Simulation summary

When BaPbHf2O6 (P4/mmm, #123) (-1.6% equibiaxial strain in (001)) is calculated with GGA-PBEsol, the cell volume per atom is 13.8 Å^3/atom. When MoSSe (P63mc, #186) (-0.8% strain applied along the [1-100] axis) is calculated with PBE+D3(BJ), the cell volume per atom is 18.3 Å^3/atom. We ran GGA-PBE on HfZrGe2O8 (I-4, #82) (-2% equibiaxial strain in (001)) and found that its cell volume per atom is 10.4 Å^3/atom. When Pb2ZrTiO6 (lead zirconate titanate 50/50) (Fm-3m, #225) is calculated with GGA-PBE, the cell volume per atom is 13.5 Å^3/atom. When BaSrTi2O6 (BST 50/50) (Fm-3m, #225) is calculated with rVV10, the cell volume per atom is 12.8 Å^3/atom. We ran vdW-DF-cx on AuZn (R-3m, #166) and found that its cell volume per atom is 15.5 Å^3/atom. Measurements on AuZn (Pm-3m) find a volume of 15.58 Å³/atom (diffraction). We ran PET-MAD-S 1.6 (machine-learned potential) on La4N3F3 (P2/m, #10) (-3% equibiaxial strain in (001)) and found that its cell volume per atom is 17.2 Å^3/atom. When Zn2SeTe (R3m, #160) (+1.5% equibiaxial strain in (0001)) is calculated with PBEsol+D3(BJ), the cell volume per atom is 24.7 Å^3/atom. When CuAu-ordered GaInSb2 (P-4m2, #115) (at 1.5 GPa) is calculated with r²SCAN, the cell volume per atom is 31.0 Å^3/atom. We ran GGA-PBEsol on Hf2SnSiO8 (Pmmm) and found that its cell volume per atom is 11.3 Å^3/atom. When Li2TaNbO6 (C2, #5) (+1% strain applied along the [010] axis) is calculated with GGA-PBE, the cell volume per atom is 12.6 Å^3/atom. When Mo2WO9 (P-3m1, #164) is calculated with GGA-PBEsol, the cell volume per atom is 13.7 Å^3/atom. When SnO2 (tin(IV) oxide) (C2/c, #15) is calculated with GGA-PBE, the cell volume per atom is 16.9 Å^3/atom. Experiment gives SnO2 (P42/mnm) a volume of 11.91 Å³/atom (diffraction). When Ti2TaCo3 (Cm) is calculated with r²SCAN, the cell volume per atom is 13.4 Å^3/atom. When GeBiSbTe4 (R3m, #160) is calculated with rev-vdW-DF2, the cell volume per atom is 31.8 Å^3/atom. When 15R-ZnS (R3m) (started as R3m (form 2)) is calculated with Stillinger-Weber (force field), the cell volume per atom is 19.7 Å^3/atom. In experiments on it, the volume is 19.85 Å³/atom (15-layer polytype, diffraction). We ran PET-OMat-S (machine-learned potential) on ZrSiN2 (Pmmn) and found that its cell volume per atom is 10.1 Å^3/atom. When RbLiCu2Te2 (P-3m1, #164) is calculated with WC, the cell volume per atom is 23.8 Å^3/atom. We ran GGA-PBEsol on CoIrAl5 (Cm) and found that its cell volume per atom is 14.1 Å^3/atom. We ran PET-OMAD-S (machine-learned potential) on GeSi2C2Sn (Cm, #8) (+0.5% strain applied along the [010] axis) and found that its cell volume per atom is 15.0 Å^3/atom. We ran GGA-PBEsol on BaAl2TiO6 (R32, #155) and found that its cell volume per atom is 10.8 Å^3/atom. When TiPtSi2 (Pmn21, #31) (-1.5% equibiaxial strain in (001)) is calculated with SevenNet-l3i5 (machine-learned potential), the cell volume per atom is 14.6 Å^3/atom. We ran r²SCAN on Pb2GeSn (P3m1) (at 2 GPa) and found that its cell volume per atom is 33.4 Å^3/atom. When GaAl2P3 (P3m1) is calculated with GGA-PBEsol, the cell volume per atom is 20.3 Å^3/atom. When Al2ScInN4 (I-4m2, #119) is calculated with PBE+D2, the cell volume per atom is 10.4 Å^3/atom. We ran r2SCAN+rVV10 on SnTe2 (tin ditelluride) (P63mc, #186) and found that its cell volume per atom is 31.9 Å^3/atom. When PdGe2 (I4/mcm, #140) is calculated with SevenNet-0 (machine-learned potential), the cell volume per atom is 17.3 Å^3/atom. We ran LDA on SmAlGe (I41md, #109) and found that its cell volume per atom is 21.3 Å^3/atom. When C14 Laves phase TiFe2 (P63/mmc) (-2% biaxial strain in the (11-20) plane) is calculated with EAM (force field), the cell volume per atom is 13.0 Å^3/atom. In the lab, unstrained TiFe2 (P63/mmc) shows a volume of 12.89 Å³/atom (diffraction). When Sc2InAlO6 (R3, #146) is calculated with MACE-MPA-0 (machine-learned potential), the cell volume per atom is 11.4 Å^3/atom. When GeSi6C7 (R3m, #160) (-0.5% strain applied along the [11-20] axis) is calculated with PET-OMAD-S (machine-learned potential), the cell volume per atom is 10.5 Å^3/atom. We ran PBE+D3(BJ) on Bi2AsSe3 (P3m1, #156) and found that its cell volume per atom is 26.7 Å^3/atom.